PET-OMAD-S+D3(BJ) (machine-learned potential) run on BeHgZn2S4 (space group R3m, no. 160), +1.5% uniaxial deformation along [1-100], cell otherwise fixed finished: E_strain = 1.449 meV/atom, uniaxial stress σ (positive in tension) = 1.625 GPa
DFT-PBEsol run on V4AuGa (space group Cmmm, no. 65) (remark: without LO-TO splitting) finished: highest phonon wavenumber at q = 0 (without LO–TO splitting) = 277 cm^-1
PET-MAD-S 1.6 (machine-learned potential) run on PdPtTe2 (space group C2/m) finished: average volume per atom = 22.0 Å³/atom
DFT (r2SCAN) run on HfCoP (space group P-62m, no. 189) finished: theoretical density = 11.01 g/cm³, average nearest-neighbor distance = 2.433 Å, a = 6.195 Å, lattice constant c = 3.656 Å, average distance from the Hf site to its 15 nearest neighbors = 2.870 Å
DFT (LDA) run on B2Cl3I3 (space group P-6, no. 174), under 0.5 GPa finished: calculated Eg^dir = 2.515 eV
DFT (r2SCAN) run on TaVSi2Sb2 (space group P4mm, no. 99) finished: N(E) within ~0.4 eV of EF = 0.234 states/eV per atom
MACE-MPA-0 (machine-learned potential) run on Mg4HgSTe4 (space group R3m, no. 160) finished: average volume per atom = 32.7 Å³/atom
r²SCAN+SOC run on TaRu3Al2 (space group P4/mmm, no. 123) finished: calculated E_gap = 0.00 eV
SevenNet-0 (machine-learned potential) run on Cs2RbInF6 (space group R-3, no. 148) finished: heat of formation = -2.73 eV per atom
HISS run on CaAu2Si2 (space group I4/mmm, no. 139) finished: average volume per atom = 18.8 Å³/atom; vs observed: volume 18.70 Å³/atom (diffraction)
DFT (LDA) run on BaSr2O3 (space group Immm, no. 71) finished: min. optical phonon freq. at Γ (imag. as negative) = 67.58 cm^-1, average high-frequency dielectric constant = 4.041, long-wavelength index of refraction (isotropic average) = 2.010
DFT (r2SCAN) run on SrBe2P2 (space group P-3m1, no. 164) finished: average volume per atom = 17.4 Å³/atom
DFT-PBEsol run on GaAl2N3 (space group I-4m2, no. 119), +2.4% uniaxial deformation along [100], cell otherwise fixed finished: E_strain = 7.127 meV/atom, uniaxial stress σ (positive in tension) = 8.837 GPa
AM05+U run on Mg4ZnSe2Te3 (space group R3m, no. 160) finished: harmonic mean of the directional hole effective masses = 0.454 m_0
hybrid DFT (HSE06) run on CuBi2VO6 (space group C2/m, no. 12), in the unit cell of CuBi2MnO6 (remark: doubtful: a control may not isolate what it is meant to, or may not be quite as described) finished: net magnetization = 0.20 μ_B/atom
DFT (r2SCAN) run on Ti2W2C3 (space group Imm2, no. 44) finished: a = 4.273 Å, unit cell dimension b = 4.311 Å, lattice constant c = 8.614 Å, theoretical density = 10.45 g/cm³, average nearest-neighbor distance = 2.095 Å
DFT-PBEsol run on LuNbS4 (space group C2/c, no. 15) finished: θD from elastic constants = 316.0 K
PBEsol+SOC run on Rh3NiGa2 (space group P-3m1, no. 164) finished: N(E) within ~0.2 eV of EF = 0.902 states/eV per atom, largest on-site spin moment = 0.597 μ_B, maximum on-site orbital magnetic moment (absolute value) = 0.080 μ_B
SevenNet-l3i5 (machine-learned potential) run on Ba3SrAu2O4Cl2 (space group Cm, no. 8) finished: compression modulus = 42 GPa
DFT (r2SCAN) run on Mg2SeTe (space group I-42d, no. 122), biaxially strained by +2.4% in the (001) plane (remark: without LO-TO splitting) finished: highest phonon wavenumber at q = 0 (without LO–TO splitting) = 292 cm^-1
hybrid DFT (HSE06) run on CoPtSi4 (space group R-3m, no. 166) finished: average volume per atom = 14.0 Å³/atom
DFT-PBEsol run on TaSi3CGe3 (space group R3m) finished: average volume per atom = 18.6 Å³/atom
DFT (LDA) run on L10-ordered IrMn finished: average volume per atom = 12.3 Å³/atom; vs observed: volume 13.53 Å³/atom (diffraction)
vdW-DF-C09 run on NiSnF6 (space group R-3, no. 148), -3% uniaxial deformation along [0001], cell otherwise fixed (remark: doubtful: it relaxed to a cell whose proportions differ from the given one's by over 8%) finished: largest on-site spin moment = 1.657 μ_B, E_strain = 3.832 meV/atom, uniaxial stress σ (positive in tension) = -3.558 GPa